DFT results

Compound; Symmetry; Case; Functional; Calculated smallest direct gap [eV]; expt.
tin monocarbide; P-6m2; -; rev-vdW-DF2; 0.912; -
Sc2YAlO6; R3; -; DFT-LDA; 4.384; -
CdSnO2; P4mm; under an applied pressure of 1.5 GPa; PBE+D3(BJ); 1.087; -
Na4ZrCO6; C2; -; DFT (PBE); 3.593; -
MoWS2Se2; P3m1; -; DFT (PBEsol); 1.480; MoWS2Se2 (alloy, P63/mmc): optical gap 1.74 eV (nanostructure, UV-Vis absorbance)
h-boron nitride; P63/mmc; (0001) biaxial strain, ε∥ = +2.4%, ε⊥ = 0; GW (G0W0 from PBE); 4.905; BN (hexagonal (layered), P63/mmc): smallest direct gap 6.42 eV (film, 300 K, photocurrent excitation spectroscopy)
PbMg2SSe2; P-3m1; -; DFT (PBEsol); 1.501; -
B2AsSb; R3m; -; DFT-LDA; 1.373; -
SnSi9; I-4m2; on the lattice of GeSi9; GFN1-xTB (tight binding); 0.322; -
Lu2GaAlO6; R3; -; HSEsol; 5.801; -
calcite-type SrCO3; R-3c; -; PBE0; 7.551; -
LaBiAl2O6; P4/mmm; -; r2SCAN meta-GGA; 3.934; -
Al3P2As; Imm2; uniaxial strain ∥ [001]: -2.25%, transverse dimensions constant; revPBE; 1.578; -
GeYSb3Te7; P3m1; -; WC; 0.407; -
KO4Cl; F-43m; -; HSE06@PBE; 7.006; KO4Cl (Pnma): band gap 6.0 eV (approximate value)
ordered Ga0.25Al0.75N; P3m1; -; HSE06 hybrid DFT; 4.512; Ga0.25Al0.75N (alloy, wurtzite, P63mc): band gap 5.25 eV (film, 300 K, deep-UV photoluminescence)